Task: estimate the r²SCAN+rVV10 result for Bi3S6Sb (Pm, no. 6).
Answer: shear modulus G 11.8 GPa and Young's modulus (Y) 31.8 GPa

Q: What does HSE06 give for orthorhombic BaO3Ti?
A: The theoretical min. direct gap is 4.37 eV, the theoretical band gap with SOC is 3.88 eV, the volumetric mass density is 5.99 g/cm3 and the energy relative to competing phases is -28 meV per atom.
As measured, BaO3Ti (P4mm) has a band gap of 3.3 eV (n-type) and a density of 6.02 g/cm³ (300 K). As measured, BaO3Ti (tetragonal, P4mm) has a smallest direct gap of 3.05 eV (single crystal, 298 K, from k^2 extrapolation, optical absorption edge).

Task: estimate the r2SCAN result for HfN2Y (R-3m, no. 166).
Answer: volumetric mass density 9.52 g/cm3, cohesive energy 6.99 eV atom⁻¹ and density of states at the Fermi energy 0.212 per eV per atom

Q: What does r²SCAN+rVV10, with faces that a learned potential relaxed and DFT didn't give for In4SSe3Sn (Pa-3, no. 205)?
A: The E_form of a 5 nm particle from MLFF-relaxed slabs not re-relaxed in DFT is -0.468 eV atom⁻¹.

Q: What does r²SCAN+rVV10 give for Ag2Cl6Te (R-3, no. 148)?
A: The ΔHf is -0.7 eV atom⁻¹.

Task: estimate the r²SCAN+U result for α-Fe2O3 (R-3c).
Answer: largest atomic magnetic moment 3.89 μ_B, magnetisation μ0M 0.00 T and energy gain of the FM state over the most stable alternative spin configuration -254 meV per magnetic atom
Measurements on it find an ordered moment of 4.9 μB (α, for Fe, 4.2 K) and a saturation magnetisation of 0.00314 T (hematite (α), approximate, weak ferromagnetism).

Q: What does r2SCAN give for the (012) facet of IrPt3Si2 (Pmmm, no. 47)?
A: The surface formation energy is 2.1 J/m².

Task: estimate the r2SCAN result for B4N4Zn (P-3m1, no. 164).
Answer: bulk modulus B0 109 GPa

Q: What does r2SCAN give for the (011) facet of FHOZn (Pnma, no. 62)?
A: The surface formation energy is 0.6 J/m².

Task: estimate the r²SCAN+rVV10 result for the (10-13) facet of ordered W0.5Mo0.5SeS (P-6m2, no. 187) (remark: may be polar).
Answer: surface formation energy 1.2 J/m²

Task: estimate the B3LYP result for C12InK23N24 (Cm, no. 8).
Answer: theoretical electronic band gap 4.3 eV

Task: estimate the HSE06 result for Ca3UO4(CO3)2 (C2/c).
Answer: net magnetization 0.0 Bohr magnetons per atom

Q: What does r²SCAN+rVV10 give for MgTe4Y2 (R-3m, no. 166)?
A: The volumetric mass density is 5.27 g/cm3, the energy relative to competing phases is 72 meV per atom and the cohesive energy is 4.36 eV atom⁻¹.

Q: What does r2SCAN give for Hf11Ir3Mn2Os8 (P-3m1, no. 164)?
A: The ΔHf is -0.7 eV atom⁻¹.

Task: estimate the r²SCAN+rVV10 result for the (01-11) facet of F6S (P-3m1, no. 164).
Answer: surface formation energy 0.1 J/m²

Task: estimate the band alignment in G0W0 (on r²SCAN's bands) result for the (100) facet of LuO3Pr perovskite (against: Si) (remark: 4f levels left out).
Answer: G₀W₀ ionisation potential (IP) 7.14 eV, G0W0 electron affinity 0.29 eV, CBO vs Si (G0W0, most stable face) 4.33 eV, G₀W₀ hole barrier Φh from Si at the lowest-energy surface 1.20 eV and G0W0 min(CBO, VBO) vs. Si 1.20 eV

Task: estimate the r2SCAN result for CuRu4 (P-3m1, no. 164).
Answer: ΔHf 0.1 eV atom⁻¹

Q: What does r²SCAN+rVV10 give for the (100) surface of Mg3ZnO4 (Pm-3m)?
A: The surface formation energy is 1.2 J/m².

Task: estimate the PBEsol result for the (10-11) surface of Hf2N2Te (P-3m1).
Answer: work function φ 4.4 eV

Task: estimate the r2SCAN result for Na4LiCu5O6F2 (P21/m).
Answer: shear modulus G 24 GPa and Young's modulus (Y) 60 GPa

Task: estimate the r2SCAN result for CHf2Os (R-3m, no. 166).
Answer: net magnetization 0.0 Bohr magnetons per atom

Task: estimate the r²SCAN+rVV10 result for KAgS (Cmcm).
Answer: average volume per atom 26 Å³/atom

Task: estimate the r²SCAN+U+rVV10 result for the (110) facet of CuO6V2 (Pbam, no. 55).
Answer: IP 8.4 eV

Q: What does r2SCAN give for GeIn2Li4MgS4Te4 (P-42m, no. 111)?
A: The average volume per atom is 26 Å³/atom.

Task: estimate the r2SCAN result for the (411) facet of GaRu3Sc4 (Im-3m, no. 229).
Answer: surface formation energy 1.9 J/m²

Q: What does r2SCAN give for ZnV2O6 (P-1)?
A: The theoretical electronic band gap is 2.5 eV.
When ZnV2O6 (C2/m) is measured, the band gap is 2.09 eV (powder, diffuse reflectance).

Task: estimate the r²SCAN+rVV10 result for AlInSiTe4 (I222, no. 23).
Answer: shear modulus G 14 GPa and Young's modulus (Y) 35 GPa

Task: estimate the DD-r²SCANH with spin-orbit coupling result for As6CdO24Ti4 (P-1, no. 2).
Answer: theoretical electronic band gap 5.6 eV

Task: estimate the G0W0 from r²SCAN result for LiZn6IO4F12 (Pmmm).
Answer: bandgap calculated with G0W0 3.69 eV

Task: estimate the HSEsol result for Mg2CdTe3 (Cc).
Answer: theoretical min. direct gap 2.64 eV, theoretical band gap with SOC 2.35 eV, volumetric mass density 4.51 g/cm3 and energy relative to competing phases 2 meV per atom

Q: What does r2SCAN give for Au2Ni9O13 (Cm, no. 8)?
A: The average volume per atom is 11 Å³/atom.

Task: estimate the r²SCAN+rVV10 result for O2ScTl (R-3m, no. 166).
Answer: shear modulus G 51 GPa and Young's modulus (Y) 134 GPa